{"formula": "CdI2-type silicon disulfide", "sg": "P-3m1", "case": "pressure: 4.5 GPa", "xc": "LDA", "volume [Å³ per atom]": 15.9, "lab value": "SiS2 (I-42d) at ambient pressure: volume = 21.34 Å³/atom (diffraction)"}
{"formula": "RbCuS", "sg": "P63/mmc", "xc": "HSE06", "volume [Å³ per atom]": 23.8}
{"formula": "palladium silicide", "sg": "P-62m", "xc": "SevenNet-0 (machine-learned potential)", "volume [Å³ per atom]": 14.6, "lab value": "volume = 13.94 Å³/atom (diffraction)"}
{"formula": "Ta5Si", "sg": "Cmmm", "xc": "BEEF-vdW", "volume [Å³ per atom]": 17.5}
{"formula": "Cu2HgSnSSe3", "sg": "Cm", "xc": "HSE06", "volume [Å³ per atom]": 24.0}
{"formula": "CaPtTe", "sg": "I41md", "xc": "r2SCAN", "volume [Å³ per atom]": 25.0}
{"formula": "CaInGeH", "sg": "P3m1", "xc": "r2SCAN", "volume [Å³ per atom]": 20.3}
{"formula": "CuCo2Al3", "sg": "P4/mmm", "xc": "HSE06", "volume [Å³ per atom]": 11.8}
{"formula": "MgGaScSe2Te2", "sg": "C2", "xc": "vdW-DF", "volume [Å³ per atom]": 33.5}
{"formula": "TiTaGaC", "sg": "P-3m1", "case": "-3% biaxial strain in the (0001) plane", "xc": "r²SCAN+SOC", "volume [Å³ per atom]": 13.3}
{"formula": "manganese aluminum boride MAB phase", "sg": "Cmmm", "case": "(001) biaxial strain, ε = +1%", "xc": "PBEsol", "volume [Å³ per atom]": 9.0, "lab value": "unstrained Mn2AlB2 (Cmmm): volume = 9.35 Å³/atom (diffraction)"}
{"formula": "CaScCu2Pb2", "sg": "P-3m1", "case": "(0001) biaxial strain, ε = +1%", "xc": "SevenNet-0 (machine-learned potential)", "volume [Å³ per atom]": 22.9}